CuPt-ordered GaAlAs2 (R3m), at 1 GPa by PET-OMat-S (machine-learned potential) => average volume per atom 23.3 Å3/atom
NbZrSrBaO$_{6}$ (F$\bar{4}$3m) by DFT-PBEsol => average volume per atom 13.8 Å3/atom
AlIn$_{2}$NAs$_{2}$ (Cm) by PET-OMAD-S (machine-learned potential) (remark: without LO-TO splitting) => highest-frequency Γ mode without LO–TO splitting 668 cm-1
In$_{4}$NAs$_{3}$ (Pmm2), -2% equibiaxial strain in (010) by CHGNet 0.3.0 (machine-learned potential) => average volume per atom 25.1 Å3/atom
Ti2NbAlC2 (P3m1), at 6 GPa by DFT-r2SCAN => average volume per atom 12.5 Å3/atom
AuPt (P$\bar{6}$m2), +0.75% equibiaxial strain in (0001) by PET-OMAD-S (machine-learned potential) => frequency of the lowest Γ-point optical mode (negative values denote imaginary frequencies) 41.09 cm-1
α-BeCl2 (Ibam) by r2SCAN+D3(BJ) => density 2.049 g/cm3, average nearest-neighbour interatomic distance 2.026 Å, lattice constant b 9.684 Å, c-axis length 5.201 Å, average of the 2 shortest interatomic distances from the Cl site 2.026 Å [lab value: density = 1.899 g/cm³ (orthorhombic, 298 K), a = 5.285, b = 9.807, c = 5.227 Å (diffraction, on the paper's own axes)]
HScO2 (Pa-3) by PET-OMat-S (machine-learned potential) => average volume per atom 9.0 Å3/atom
Ni$_{2}$FeMn (C2/m) by MACE-MPA-0 (machine-learned potential) (remark: not the ground state) => compression modulus 144 GPa
ordered AlP$_{0.5}$As$_{0.5}$ (R3m), ε_[0001] = +1.5%, uniaxial by DFT-PBEsol => strain energy 1.990 meV atom⁻¹, tension-positive uniaxial stress 2.015 GPa
hexagonal-diamond Ge by DFT-PBEsol => average volume per atom 23.1 Å3/atom [lab value: Ge (Fd-3m): volume = 22.63 Å³/atom (298 K, diffraction)]
GeSiN$_{2}$O (Cc), -3% equibiaxial strain in (010) by DFT-PBEsol => unit-cell edge length a 8.874 Å, lattice constant b 5.722 Å, c-axis length 4.841 Å, density 3.911 g/cm3, average nearest-neighbour interatomic distance 1.688 Å, shortest center-to-vertex distance in the Si coordination polyhedron 1.625 Å